Simulation summary

r2SCAN gives Cd$_{4}$Hg$_{2}$STe$_{5}$ (P3m1, #156) ((0001) biaxial strain, ε = +2%) a volume of 34.4 Å^3/atom. r2SCAN gives TiMoSi$_{2}$C$_{4}$ (P3m1, #156) (at 8 GPa) a volume of 11.3 Å^3/atom. rev-vdW-DF2 gives Mo$_{6}$AlSi (Pm$\bar{3}$, #200) a volume of 14.9 Å^3/atom. LDA gives TiCoPtGa (I$\bar{4}$m2, #119) (at 8 GPa) a volume of 12.6 Å^3/atom. HSE06 predicts that ordered CdS$_{0.5}$Te$_{0.5}$ (Pmn2$_{1}$, #31) (at 0.5 GPa) has a volume of 29.7 Å^3/atom. MACE-MPA-0 (machine-learned potential) gives 2H-YCuO$_{2}$ (P6$_{3}$/mmc, #194) ((0001) biaxial strain, ε = +0.5%) a volume of 16.0 Å^3/atom. PET-MAD-S 1.6 (machine-learned potential) predicts that TaVC$_{2}$ (P4/mmm, #123) has a volume of 10.2 Å^3/atom. PET-OMAD-S (machine-learned potential) predicts that NaCdP (P4/nmm, #129) has a volume of 21.7 Å^3/atom. PET-OMat-S (machine-learned potential) gives AgCdInS$_{3}$ (Cm, #8) a volume of 25.6 Å^3/atom. r2SCAN gives tetragonal SiS$_{2}$ a volume of 22.4 Å^3/atom. Measurements on SiS2 (I-42d) find a volume of 21.34 Å³/atom (diffraction). PBEsol predicts that ordered Sn$_{0.125}$Si$_{0.875}$ (Pm, #6) has a volume of 21.5 Å^3/atom. r2SCAN gives Zr$_{4}$SiC$_{2}$P (P$\bar{6}$m2, #187) a volume of 16.0 Å^3/atom. r2SCAN predicts that TiCoGe (P-62m) (remark: doubtful) has a volume of 13.5 Å^3/atom. HSE06 predicts that Y3Au2In (P4/mmm) (+2% biaxial strain in the (100) plane) has a volume of 25.1 Å^3/atom. HSE03 predicts that LiMgAu$_{2}$ (Cmmm, #65) has a volume of 16.4 Å^3/atom. PET-OMAD-S (machine-learned potential) predicts that A15 Nb$_{3}$Si (Pm$\bar{3}$n, #223) ((001) biaxial strain, ε = +3%) has a volume of 16.9 Å^3/atom. In the lab, unstrained Nb3Si (Pm-3m) shows a volume of 18.79 Å³/atom (diffraction). Tersoff (force field) predicts that Ge$_{5}$Si (I$\bar{4}$m2, #119) ((001) biaxial strain, ε = +1.6%) has a volume of 22.6 Å^3/atom. LDA predicts that AlB4N5 (I-4m2) has a volume of 6.6 Å^3/atom. r²SCAN+rVV10 gives SiTe (Cmc2$_{1}$, #36) a volume of 28.7 Å^3/atom. PET-OMAD-S+D3(BJ) (machine-learned potential) predicts that ordered Na$_{0.5}$Li$_{0.5}$BeP (P$\bar{3}$m1, #164) has a volume of 14.2 Å^3/atom. HSE06 predicts that K2PtH4 (I4/mmm) has a volume of 18.6 Å^3/atom. BEEF-vdW gives Cd$_{2}$AgZn (Pm, #6) a volume of 20.2 Å^3/atom. r2SCAN predicts that cubic antiperovskite Ca$_{3}$GeO (Pm$\bar{3}$m, #221) has a volume of 20.8 Å^3/atom. Measurements on it find a volume of 21.14 Å³/atom (diffraction). HSE06 gives ordered AgTe$_{0.5}$S$_{0.5}$ (Cmc2$_{1}$, #36) a volume of 25.6 Å^3/atom. HISS predicts that Ti$_{4}$AuSiC$_{2}$ (P$\bar{6}$m2, #187) has a volume of 13.0 Å^3/atom. HSE06 gives BeHg$_{3}$TeS$_{3}$ (R3m, #160) (under uniaxial strain of -2.4% in the [1$\bar{1}$00] direction) a volume of 24.5 Å^3/atom. HSE12s+SOC predicts that Au2GeSe3 (Imm2) has a volume of 25.1 Å^3/atom. PBEsol gives Zr4CoAg (P4/mmm) a volume of 19.1 Å^3/atom. SG4 predicts that AgRhS$_{2}$ (P$\bar{3}$m1, #164) has a volume of 16.4 Å^3/atom. HSE06 predicts that TaB$_{2}$ (P6$_{3}$/mmc, #194) has a volume of 9.7 Å^3/atom. In the lab, TaB2 (P6/mmm) shows a volume of 8.93 Å³/atom (diffraction). HSE06 predicts that YMnSi (P4/nmm, #129) (remark: doubtful) has a volume of 20.3 Å^3/atom. rVV10 gives ordered Mg$_{1.5}$Zn$_{0.5}$IrSi (P3m1, #156) a volume of 16.6 Å^3/atom.